DFT results

Q: What does PBEsol+DMFT give for V2Si (space group No. 140)?
A: The max. long-lived d moment (PM state) is 0.286 μ_B, the maximum short-time (τ = 0) d-shell moment is 1.908 μ_B and the quasiparticle mass renormalisation is 1.329.

Q: What does HSE06 give for ZrCaO3 (space group No. 148)?
A: The calculated band gap Eg is 6.5 eV.

Q: What does r2SCAN give for Nb2CuS5O (space group No. 1) (+1.5% uniaxial strain along [010])?
A: The density of states within about 0.2 eV of the Fermi energy is 0.277 states/eV per atom, the E_strained − E_unstrained is 0.788 meV/atom and the uniaxial tensile stress (negative in compression) is 0.766 GPa.

Task: estimate the PET-OMat-S (machine-learned potential) result for ordered Sc0.5In0.5N (space group No. 59).
Answer: isotropic shear modulus μ (Hill approximation) 100.9 GPa, Young's modulus E in the Hill approximation 254.4 GPa, polycrystalline Poisson's ratio ν (Hill average) 0.261, longitudinal sound velocity vl (polycrystalline) 7.009 km s⁻¹, polycrystalline shear wave velocity 3.986 km s⁻¹ and ΘD (elastic) 571.8 K

Task: estimate the HSE06+D3(BJ) result for Nb2HfS6 (space group No. 162).
Answer: density of states within about 0.2 eV of the Fermi energy 0.382 states/eV per atom

Q: What does MACE-MPA-0 (machine-learned potential) give for alpha-rhombohedral B (+0.75% uniaxial strain along [11-20])?
A: The average volume per atom is 7 Å³/atom.
Experimentally, unstrained B (R-3m) has a volume of 7.32 Å³/atom (diffraction).

Q: What does LDA give for C40 WSi2 (remark: doubtful: it includes the strain energy of another functional's geometry)?
A: The ΔHf is -0.4 eV atom⁻¹.
Experimentally, WSi2 (C11 tetragonal, I4/mmm) has a formation enthalpy of -22 kcal/mol.

Task: estimate the LDA result for tetragonal PdO (space group P42/mmc) (+2% uniaxial strain along [001]).
Answer: average volume per atom 12 Å³/atom
As measured, unstrained PdO (P42/mmc) has a volume of 12.23 Å³/atom (diffraction).

Q: What does r2SCAN give for Nb3Ta2HfC6 (space group No. 99)?
A: The average volume per atom is 11 Å³/atom.

Q: What does rMS-RPBEl give for Ge6SSeTe4 (space group No. 156)?
A: The mh* (harmonic average over directions) is 0.344 m0.

Q: What does r2SCAN give for ZrHf2SSe5 (space group No. 8)?
A: The calculated Eg^dir is 1.589 eV.

Q: What does PET-MAD-S 1.6+D3(BJ) (machine-learned potential) give for AlNbO4 (space group P2/c) (-1% biaxial strain in the (100) plane)?
A: The E_strained − E_unstrained is 2.078 meV/atom and the average of the two in-plane principal stresses (tension taken as positive) is -3.264 GPa.

Q: What does PBEsol give for Zn2Be3Te5 (space group No. 160)?
A: The ε(0) is 10.

Q: What does PBEsol give for LuKO2 (space group No. 194) (+2.25% shear strain between [1-100] and [11-20])?
A: The E_strained − E_unstrained is 1.842 meV/atom and the stress in shear is 1.752 GPa.

Task: estimate the OFR2 result for MnSi4 (space group No. 229).
Answer: magnetization M 0.3 μB/atom

Task: estimate the HSE06 result for L12 Pb3La.
Answer: density of states within about 0.4 eV of the Fermi energy 0.555 states/eV per atom

Task: estimate the mBEEF result for Sc2HgSe4 (space group No. 111).
Answer: mh* (harmonic average over directions) 1.539 m0

Q: What does r2SCAN give for InCd2AgS4 (space group No. 121) (remark: without LO-TO splitting)?
A: The highest Γ-point phonon frequency is 313 cm^-1.

Task: estimate the PBEsol result for MgH4O2BrCl (space group No. 8).
Answer: ΔHf -1.4 eV atom⁻¹

Q: What does HSEsol give for PbHgCu2S4 (space group No. 121) (+2% biaxial strain in the (001) plane)?
A: The E_strained − E_unstrained is 3.738 meV/atom and the average of the two in-plane principal stresses (tension taken as positive) is 1.386 GPa.

Q: What does SevenNet-l3i5+D3(BJ) (machine-learned potential) give for InZn3YO6 (space group No. 160)?
A: The ΔHf is -1.8 eV atom⁻¹.

Q: What does N12 give for Au (space group No. 225) (-3% biaxial strain in the (111) plane)?
A: The average volume per atom is 17 Å³/atom.
When unstrained Au (Fm-3m) is measured, the volume is 16.96 Å³/atom (diffraction).

Q: What does r2SCAN give for AlAgGeSe2S2 (space group No. 5)?
A: The average volume per atom is 24 Å³/atom.

Task: estimate the HSE06 result for VBa2O4 (space group No. 139).
Answer: calculated band gap Eg 2.2 eV

Q: What does HSE06 give for Cu2CaSiS4 (space group No. 121)?
A: The wavenumber of the lowest-lying optical phonon at the Brillouin zone centre (negative if imaginary) is 69.90 cm^-1.

Q: What does HSE06 give for AgHfMg4 (space group No. 123) (remark: doubtful: it includes the strain energy of another functional's geometry)?
A: The ΔHf is 0.0 eV atom⁻¹.

Task: estimate the MACE-MPA-0 (machine-learned potential) result for Si5CGe4 (space group No. 119) (at 12 GPa) (remark: without LO-TO splitting).
Answer: highest Γ-point phonon frequency 564 cm^-1

Q: What does rev-vdW-DF2 give for HgZn4S5 (space group I-4m2)?
A: The ΔHf is -0.8 eV atom⁻¹.

Task: estimate the TASK result for NbRu2 (space group I4/mmm).
Answer: density of states within about 0.2 eV of the Fermi energy 0.738 states/eV per atom and average electron speed at the Fermi level 4.756 10⁵ m/s

Q: What does r2SCAN give for MgHfAu4Zn2 (space group P4/mmm)?
A: The density of states within about 0.2 eV of the Fermi energy is 0.353 states/eV per atom.

Task: estimate the r2SCAN result for NbRh3 (space group Pm-3m).
Answer: density 11.54 g/cm³, mean NN distance 2.734 Å, unit cell dimension a 3.866 Å and average nearest-neighbor distance at the 12-coordinate Rh site 2.734 Å
When NbRh3 (Pm-3m) is measured, a = 3.865 Å (L1_2).

Q: What does PET-OMat-S (machine-learned potential) give for Fe3Mn2 (space group No. 69)?
A: The isotropic shear modulus μ (Hill approximation) is 73.57 GPa, the Young's modulus E in the Hill approximation is 189.9 GPa, the polycrystalline Poisson's ratio ν (Hill average) is 0.291, the longitudinal sound velocity vl (polycrystalline) is 5.529 km s⁻¹, the polycrystalline shear wave velocity is 3.004 km s⁻¹ and the ΘD (elastic) is 444.6 K.